DFT results

| compound | symmetry | case | method | remark | result | lab value |
|---|---|---|---|---|---|---|
| titanium dioxide-II(001) surface | Pbcn | 9.8 Å film | DFT (PBEsol) | - | specific surface energy 1.17 J/m2 | TiO2 (rutile, P42/mnm): mean surface energy 2.2 J/m² (calorimetry) |
| InGaAlP$_{3}$ | P3m1 | - | DFT (PBEsol) | - | V/N 21.9 Å3/atom | - |
| diamond cubic silicon(111) surface | - | 9.4 Å film, hydrogen-capped | hybrid DFT (HSE06) | - | conduction band minimum below the vacuum level 3.47 eV | - |
| indium(110) surface | Im-3m | 13.4 Å film | DFT (PBE) | - | specific surface energy 0.31 J/m2 | In (I4/mmm): mean surface energy 0.6 J/m² |
| CaZnF4 | C2/c | neutral Cu interstitial, 24-atom cell | hybrid DFT (HSE06) | doubtful | calculated widest band gap in the vicinity of the Fermi level 1.838 eV | - |
| chalcopyrite silver gallium telluride | - | - | DFT (PBEsol) | - | E$_{form}$ -0.21 eV per atom | formation enthalpy -119.6 kJ/mol (298 K, EMF) |
| Sc$_{2}$In$_{3}$GaN$_{6}$ | P4mm | Y incorporated on the Sc sublattice (site 1 of 2), 1 in 8 | DFT (PBE) | - | energy of substitution 0.36 eV | - |
| Ga2NP | P3m1 | (11-20) surface, 5.3 Å film | DFT (PBEsol) | - | conduction band minimum below the vacuum level 4.49 eV | - |
| Ta$_{2}$Nb$_{4}$C$_{3}$(110) surface | C2/m | 5.9 Å film | DFT (LDA) | - | near-Fermi-level density of states (DOS, window half-width ≈ 0.2 eV) 0.687 states/eV per atom | - |
| Ga5PAs4 | R3m | (11-20) surface, 4.0 Å film | DFT (PBEsol) | - | conduction band minimum below the vacuum level 3.73 eV | - |
| TiNbCu$_{2}$ | P2/m | - | DFT (PBE) | doubtful: it includes the strain energy of another functional's geometry | E$_{form}$ 0.01 eV per atom | - |
| silica | C222$_{1}$ | - | HSE06@PBE | - | calculated smallest valence-to-conduction band gap at the same k-point 7.543 eV | SiO2 (P42/mnm): optical gap 8.75 eV (single crystal, 290 K, optical absorption threshold) |
| Y$_{3}$Pd$_{4}$ | R-3 | Ni incorporated on the Pd sublattice (site 2 of 3), 1 in 16 | r2SCAN+rVV10 | - | energy of substitution 1.27 eV | - |
| Pt$_{2}$GeSi | Pmma | - | PET-OMAD-S (machine-learned potential) | - | minimum optical phonon frequency ω$_{min}$ at the Γ point (imaginary modes negative) 25.19 cm⁻¹ | - |
| Co$_{2}$PtNiAl$_{4}$(110) surface | P4/mmm | 9.9 Å film | DFT (PBEsol) | - | specific surface energy 2.03 J/m2 | - |
| In$_{2}$AlP$_{3}$(100) surface | I-4m2 | 8.1 Å film | LAK | doubtful: it includes the strain energy of another functional's geometry | specific surface energy 0.83 J/m2 | - |